CoCl₂ (P4₂/mnm) by DFT (PBE) -> cell volume per atom 20 Å³/atom; vs lab value: CoCl2 (R-3m): volume = 21.09 Å³/atom (diffraction)